| Crystal | Symmetry | Theory | Remark | Result | experiment |
|---|---|---|---|---|---|
| Ruddlesden-Popper Fe2O6Sr3 | - | hybrid DFT (HSE06) | - | calculated direct gap Eg^dir 3.56 eV | - |
| BeHgSn2As4 | I-42m | hybrid DFT (HSE06) | - | calculated direct gap Eg^dir 0.49 eV | - |
| monoclinic As2BK3 | C2/c, monoclinic | hybrid DFT (HSE06) | - | calculated direct gap Eg^dir 2.40 eV | - |
| corundum-type Mg4Ta2O9 | P-3c1 | hybrid DFT (HSE06) | - | calculated direct gap Eg^dir 6.03 eV; ρ_calc 6.20 g/cm^3; energy relative to competing phases -28 meV per atom | - |
| rhombohedral ordered MgSe0.2S0.8 | R-3m, rhombohedral | hybrid DFT (HSE06) | - | calculated direct gap Eg^dir 3.90 eV; calculated energy gap including spin-orbit interaction 2.78 eV; ρ_calc 3.02 g/cm^3; energy relative to competing phases 12 meV per atom | - |
| cubic scandium titanium oxide (Sc2Ti2O7) | Fd-3m, cubic | hybrid DFT (HSE06) | - | calculated direct gap Eg^dir 4.08 eV; ρ_calc 4.23 g/cm^3; energy relative to competing phases 102 meV per atom | - |
| orthorhombic barium bromoiodide | Pnma, orthorhombic | r²SCAN+rVV10 | - | calculated direct gap Eg^dir 3.87 eV | optical gap = 5.35 eV (exciton peak in VUV luminescence excitation spectrum) |
| SrCeO3 | Pnma | hybrid DFT (HSE06) | - | calculated direct gap Eg^dir 4.22 eV; calculated energy gap including spin-orbit interaction 3.99 eV | - |
| titania(B) | C2/m, monoclinic | r²SCANh | - | calculated direct gap Eg^dir 4.32 eV; ρ_calc 3.75 g/cm^3; energy relative to competing phases -153 meV per atom | density = 3.73 g/cm³ (TiO2(B), monoclinic); TiO2 (anatase, I41/amd): smallest direct gap = 3.5 eV |
| tetragonal AgInPo4Zn2 | I-42m, tetragonal | hybrid DFT (HSE06) | - | calculated direct gap Eg^dir 0.08 eV; calculated energy gap including spin-orbit interaction 0.00 eV; ρ_calc 7.13 g/cm^3; energy relative to competing phases 8 meV per atom | - |
| corundum-type rhodium sesquioxide | - | hybrid DFT (HSE06) | - | calculated direct gap Eg^dir 2.73 eV; calculated energy gap including spin-orbit interaction 2.55 eV; ρ_calc 8.10 g/cm^3; energy relative to competing phases -153 meV per atom | band gap = 1.4 eV (I), density = 8.2 g/cm³ (rhombohedral); Rh2O3 (III, Pbca): band gap = 1.2 eV |
| alpha-zinc orthophosphate | - | hybrid DFT (HSE06) | - | calculated direct gap Eg^dir 5.52 eV; ρ_calc 3.69 g/cm^3; energy relative to competing phases -41 meV per atom | density = 3.83 g/cm³ (monoclinic) |
| tetragonal BeCu2GeTe4 | I-4, tetragonal | hybrid DFT (HSE06) | - | calculated direct gap Eg^dir 1.00 eV | - |
| tetragonal barium copper scandium oxide (Ba2CuScO4) | P4/mmm, tetragonal | hybrid DFT (HSE06) | - | calculated direct gap Eg^dir 3.53 eV; calculated energy gap including spin-orbit interaction 3.40 eV | - |
| cubic sodium tetracyanoborate | Fd-3m, cubic | hybrid DFT (HSE06) | - | calculated direct gap Eg^dir 8.21 eV | - |
| rhombohedral zinc germanate | R-3, rhombohedral | hybrid DFT (HSE06) | - | calculated direct gap Eg^dir 4.10 eV | band gap = 4.68 eV |
| trigonal CaO6SnTe | P312, trigonal | hybrid DFT (HSE06) | - | calculated direct gap Eg^dir 4.84 eV | - |
| tetragonal FNa5O16Si4Tm4 | I-4, tetragonal | hybrid DFT (HSE06) | 4f levels left out | calculated direct gap Eg^dir 6.90 eV | - |
| monoclinic bismuth magnesium tin oxide (Bi2MgSnO6) | P21/c, monoclinic | hybrid DFT (HSE06) | - | calculated direct gap Eg^dir 4.19 eV | - |
| Cu2Ga2Se3S | C2 | hybrid DFT (HSE06) | - | calculated direct gap Eg^dir 1.55 eV; calculated energy gap including spin-orbit interaction 1.51 eV; ρ_calc 5.22 g/cm^3; energy relative to competing phases 5 meV per atom | CuGaS0.5Se1.5 (alloy, I-42d): optical gap = 1.67 eV (absorption) |
| rhombohedral zirconium tin oxide (ZrSnO3) | R3m, rhombohedral | hybrid DFT (HSE06) | - | calculated direct gap Eg^dir 3.76 eV | - |
| orthorhombic ordered Mg0.5Hg0.5Se | Pmn21, orthorhombic | hybrid DFT (HSE06) | - | calculated direct gap Eg^dir 1.33 eV; calculated energy gap including spin-orbit interaction 1.26 eV | - |
| cubic Cl6SeTl2 | Fm-3m, cubic | HSEsol | - | calculated direct gap Eg^dir 3.41 eV; calculated energy gap including spin-orbit interaction 3.16 eV; ρ_calc 4.94 g/cm^3; energy relative to competing phases 4 meV per atom | - |
| monoclinic barium calcium uranium oxide (Ba2CaUO6) | P21/c, monoclinic | hybrid DFT (HSE06) | - | calculated direct gap Eg^dir 4.15 eV; calculated energy gap including spin-orbit interaction 3.81 eV | - |